{"formula": "C16 Al2Cu", "case": "at 1.5 GPa", "xc": "PET-OMAD-S (machine-learned potential)", "bulk modulus K [GPa]": 109, "observed": "Al2Cu (I4/mcm) at ambient pressure: bulk modulus 117 GPa (powder, equation of state fit)"}